Calculated properties

## Pb₂Cd₂SnSe₅ (R3̄m, No. 166)
TASK results
computed band-gap energy: 1.06 eV

## CdHg₂Se₂Te (Cmc2₁, No. 36), (1 0 0) surface, 13.2 Å film
HSE06 results
computed band-gap energy: 1.41 eV

## TaW₄Mo₄, thin (100)-oriented layer, about 10 Å thick (on the ordered crystal's own axes)
HSE06 results
computed band-gap energy: 0.00 eV

## Cu2CrS4 (I-42m)
optB88-vdW results
computed band-gap energy: 0.27 eV

## MgYAu2 (P4/mmm), (110) surface, 9.6 Å film
HSE12s results
computed band-gap energy: 0.00 eV

## irarsite (IrAsS) (P2₁3, No. 198)
LDA results
computed band-gap energy: 1.57 eV

## TiS₂ (P6₃mc, No. 186), 2D form, 3 layers
rVV10 results
remark: doubtful: the gap is so narrow that the bands may be crossed or inverted
computed band-gap energy: 0.06 eV
measured: TiS2 (P-3m1): band gap = 1.0 eV (film, 1 layer, ARPES)

## BiTeCl (P6₃mc, No. 186), 2D form, 1 layer
rev-vdW-DF2 results
computed band-gap energy: 1.78 eV
measured: bulk BiTeCl (polar hexagonal layered, P63mc): band gap = 0.7 eV (optical spectroscopy)